Calculated properties

When hexagonal TiSiC2 (P63mc) is calculated with PBEsol, the volume is 11.6 Å3/atom.
When monoclinic niobium molybdenum nitride (NbMo3N4) (C2/m) (under biaxial strain of +1% in the (010) plane) is calculated with PET-MAD-S 1.6 (machine-learned potential), the volume is 10.3 Å3/atom.
When wurtzite InN (P63mc) (-1% uniaxial strain along [0001]) is calculated with PET-MAD-S 1.6 (machine-learned potential), the volume is 15.5 Å3/atom. As measured, unstrained InN (P63mc) has a volume of 15.39 Å³/atom (diffraction).
When hexagonal intermetallic LaAuSn (P63mc) is calculated with PBEsol, the volume is 25.2 Å3/atom.
When MgSnO3 (P4mm) is calculated with PBE+D3(BJ), the volume is 13.9 Å3/atom.
We ran SevenNet-0 (machine-learned potential) on Ba2ZrSnO6 (P4/mmm) and found that its volume is 15.1 Å3/atom.
We ran PBE+D3(BJ) on Hf3V2Se10 (P-3m1) (+1.5% biaxial strain in the (0001) plane) and found that its volume is 22.6 Å3/atom.
When orthorhombic intermetallic Mn2PtPd (Pmmm) is calculated with PET-OMat-S (machine-learned potential) (remark: doubtful: it relaxed to a cell whose proportions differ from the given one's by over 8%), the volume is 15.1 Å3/atom.